First-principles data

KGe2SiP3 (space group Pmc21); r²SCAN; electronic dielectric constant 7.15
tetragonal ThGeSiN4 (space group I-4); r²SCAN; electronic dielectric constant 5.73; lowest optical phonon frequency at Γ 137 cm-1; maximum phonon frequency ω_max at Γ (with NAC) 952 cm-1; average polar-mode frequency ⟨ω⟩ 189 cm-1
orthorhombic ZnYCsSe3 (space group Cmcm); r²SCAN; electronic dielectric constant 5.03
cubic InTl2NaF6 (space group Fm-3m); HSE06; electronic dielectric constant 2.64; lowest optical phonon frequency at Γ -32 cm-1; maximum phonon frequency ω_max at Γ (with NAC) 499 cm-1
orthorhombic MgCu2SiS4 (space group Pmn21); r²SCAN; electronic dielectric constant 6.02; lowest optical phonon frequency at Γ 62 cm-1; maximum phonon frequency ω_max at Γ (with NAC) 547 cm-1; average polar-mode frequency ⟨ω⟩ 310 cm-1
orthorhombic ScTlO2 (space group Pmmn); r²SCAN; electronic dielectric constant 9.29; min. optical phonon freq. -38 cm-1; maximum phonon frequency ω_max at Γ (with NAC) 607 cm-1; largest principal refractive index 3.88; maximum principal-axis Born charge Z* for Sc 4.25 e
rhombohedral Bi2PbSi2O8 (space group R-3m); r²SCAN; electronic dielectric constant 5.53
triclinic Ga3ZnTc5Si6 (space group P1); r²SCAN; electronic dielectric constant 24.21; lowest optical phonon frequency at Γ 96 cm-1; maximum phonon frequency ω_max at Γ (with NAC) 465 cm-1
tetragonal TiThO4 (space group I41/a); r²SCAN; electronic dielectric constant 4.80; lowest optical phonon frequency at Γ 112 cm-1; maximum phonon frequency ω_max at Γ (with NAC) 812 cm-1; average polar-mode frequency ⟨ω⟩ 190 cm-1
trigonal AlLiCs2F6 (space group P-3m1); r²SCAN; electronic dielectric constant 2.15
orthorhombic ZrCuLiS3 (space group Cmcm); r²SCAN; electronic dielectric constant 8.77
Rb2CdSiTe4 (space group I-42m); r²SCAN; electronic dielectric constant 5.91
wolframite-type ScNbO4 (space group P2/c); r²SCAN; electronic dielectric constant 4.98; lowest optical phonon frequency at Γ 140 cm-1; maximum phonon frequency ω_max at Γ (with NAC) 850 cm-1; average polar-mode frequency ⟨ω⟩ 256 cm-1
trigonal Be2CaP2 (space group P-3m1); r²SCAN; electronic dielectric constant 8.60; lowest optical phonon frequency at Γ 153 cm-1; maximum phonon frequency ω_max at Γ (with NAC) 569 cm-1; 1/ε∞ − 1/ε_0 0.0456
monoclinic Hf3SrRa2O9 (space group P21/c); r²SCAN; electronic dielectric constant 4.30; lowest optical phonon frequency at Γ 34 cm-1; maximum phonon frequency ω_max at Γ (with NAC) 811 cm-1; average polar-mode frequency ⟨ω⟩ 89 cm-1
CdSbSe2I (space group R3m); r²SCAN; electronic dielectric constant 10.69; lowest optical phonon frequency at Γ 41 cm-1; maximum phonon frequency ω_max at Γ (with NAC) 196 cm-1; average polar-mode frequency ⟨ω⟩ 59 cm-1
rhombohedral ScLaN2 (space group R-3m); r²SCAN; electronic dielectric constant 12.54
KB2PO6 (space group Pna21); r²SCAN; electronic dielectric constant 2.26
orthorhombic TaLi4As3 (space group Ibca); r²SCAN; electronic dielectric constant 8.07; lowest optical phonon frequency at Γ 59 cm-1; maximum phonon frequency ω_max at Γ (with NAC) 411 cm-1
trigonal MgYLiSb2 (space group P3m1); r²SCAN; electronic dielectric constant 11.37; lowest optical phonon frequency at Γ 86 cm-1; maximum phonon frequency ω_max at Γ (with NAC) 323 cm-1
rhombohedral BiCsF6 (space group R-3); r²SCAN; electronic dielectric constant 2.22; lowest optical phonon frequency at Γ 64 cm-1; maximum phonon frequency ω_max at Γ (with NAC) 575 cm-1
tetragonal Bi2O2Se (space group I4/mmm); r²SCAN; electronic dielectric constant 10.95 [experiment: electronic permittivity = 13.3 (single crystal, in the basal plane, infrared reflectivity fit)]
Ra2IBrF2 (space group P4mm); r²SCAN; electronic dielectric constant 3.19; lowest optical phonon frequency at Γ 56 cm-1; maximum phonon frequency ω_max at Γ (with NAC) 293 cm-1
orthorhombic Zr2CaSrO6 (space group Pmn21); r²SCAN; electronic dielectric constant 4.26; lowest optical phonon frequency at Γ 100 cm-1; maximum phonon frequency ω_max at Γ (with NAC) 779 cm-1; average polar-mode frequency ⟨ω⟩ 164 cm-1
rhombohedral LiAsF6 (space group R-3); r²SCAN; electronic dielectric constant 1.99; lowest optical phonon frequency at Γ 106 cm-1; maximum phonon frequency ω_max at Γ (with NAC) 753 cm-1
monoclinic AuC4N3 (space group P21/m); r²SCAN; electronic dielectric constant 3.63
V2O5 (space group Cc); r²SCAN; electronic dielectric constant 5.19; lowest optical phonon frequency at Γ 76 cm-1; maximum phonon frequency ω_max at Γ (with NAC) 1083 cm-1; average polar-mode frequency ⟨ω⟩ 218 cm-1 [experiment: V2O5 (Pmmn): electronic permittivity = 4]
monoclinic TlC2O2 (space group C2/m); r²SCAN; electronic dielectric constant 4.61
LiIn(CO3)2 (space group C2/c); HSE06; electronic dielectric constant 2.75; lowest optical phonon frequency at Γ 59 cm-1; maximum phonon frequency ω_max at Γ (with NAC) 1679 cm-1
orthorhombic AlOI (space group Pmmn); r²SCAN; electronic dielectric constant 4.18
tetragonal TiSr2GeO6 (space group P4/mmm); r²SCAN; electronic dielectric constant 4.79; lowest optical phonon frequency at Γ 109 cm-1; maximum phonon frequency ω_max at Γ (with NAC) 798 cm-1; lowest polar phonon frequency 120 cm-1; birefringence in the static limit 3.01
monoclinic Hg2As3Br (space group C2/c); r²SCAN; electronic dielectric constant 11.72